Simulation summary

At the DFT-LDA level, AlGa₃O₆ (R3) (remark: doubtful: it includes the strain energy of another functional's geometry) shows a formation energy of -2.55 eV/atom.

According to GGA-PBE, MnFePt₂ (P4/mmm) (remark: not the ground state) has a formation energy of -0.27 eV/atom.

According to GGA-PBE, ZrTi₃Si₄ (Pmm2) has a formation energy of -0.51 eV/atom.

According to revPBE, In₂GeSiO₇ (Cm) (remark: doubtful: it includes the strain energy of another functional's geometry) has a formation energy of -1.71 eV/atom.

At the GGA-PBEsol level, SnCd₄SeTe₄ (R3m) shows a formation energy of -0.31 eV/atom.

At the GGA-PBEsol level, PtGe (P6₃/mmc) (remark: doubtful: it includes the strain energy of another functional's geometry) shows a formation energy of -0.45 eV/atom. In the lab, PtGe (Pnma) shows a formation enthalpy of -91 kJ/mol (by direct synthesis calorimetry).

At the MACE-MPA-0 (machine-learned potential) level, AuAg₂In (Fm-3m) shows a formation energy of -0.06 eV/atom.

According to SevenNet-0 (machine-learned potential), PtCoGeSi (Pmc2₁) has a formation energy of -0.50 eV/atom.

At the WC level, Pb₂ZnH₆ (I4/mmm) (remark: doubtful: it includes the strain energy of another functional's geometry) shows a formation energy of 0.35 eV/atom.

According to GGA-PBEsol, NbOS (Pmn2₁) has a formation energy of -1.70 eV/atom.

At the r2SCAN meta-GGA level, SrMgTe2 (P4/mmm) shows a formation energy of -1.37 eV/atom.

According to GGA-PBEsol, PtFe (Pm-3m) (remark: not the ground state) has a formation energy of -0.01 eV/atom. In experiments on PtFe (P4/mmm), the formation enthalpy is -45.9 kJ/mol (give or take 0.02).

At the optB88-vdW level, PtPd₂Co₃Si₃ (Amm2) (remark: doubtful: it includes the strain energy of another functional's geometry) shows a formation energy of -0.42 eV/atom.

At the MACE-MPA-0 (machine-learned potential) level, Mg₃Zn₂S₅ (C2/m) shows a formation energy of -1.05 eV/atom.

At the r²SCAN+rVV10 level, Sn₂TeSe (P4/mmm) shows a formation energy of -0.33 eV/atom.

According to GGA-PBEsol, In₂B₂P₃Sb (Amm2) has a formation energy of 0.16 eV/atom.